* tetragonal Au2BaSi2 (I4/mmm): r2SCAN average volume per atom 22.1 Å³ per atom
* tetragonal Mn2TiGe2 (I4/mmm): r2SCAN average volume per atom 15.0 Å³ per atom
* triclinic Rh2F13 (P-1): r2SCAN average volume per atom 14.2 Å³ per atom
* Cu2B2S3 (C2/m): PBE average volume per atom 15.4 Å³ per atom
* Ni3B (Pnma): r2SCAN average volume per atom 9.2 Å³ per atom [experimental value: volume 9.48 Å³/atom (293 K, diffraction)]
* tetragonal Mn7O8 (P-42m): r2SCAN+U average volume per atom 13.8 Å³ per atom
* monoclinic HgCs2I4 (P21/m): PBE average volume per atom 54.1 Å³ per atom [experimental value: HgCs2I4 (P21): volume 50.80 Å³/atom (diffraction)]
* cubic ZnAu2Zr (Fm-3m): PBE average volume per atom 18.2 Å³ per atom
* cubic Ru3Ge3As4 (Im-3m): r2SCAN average volume per atom 16.4 Å³ per atom
* tetragonal SnAuCs2 (P-4m2): r2SCAN average volume per atom 45.2 Å³ per atom
* monoclinic FeCs3O3 (P21/m): r2SCAN+rVV10 average volume per atom 25.7 Å³ per atom
* HfMoC2 (Pnma): r2SCAN average volume per atom 11.5 Å³ per atom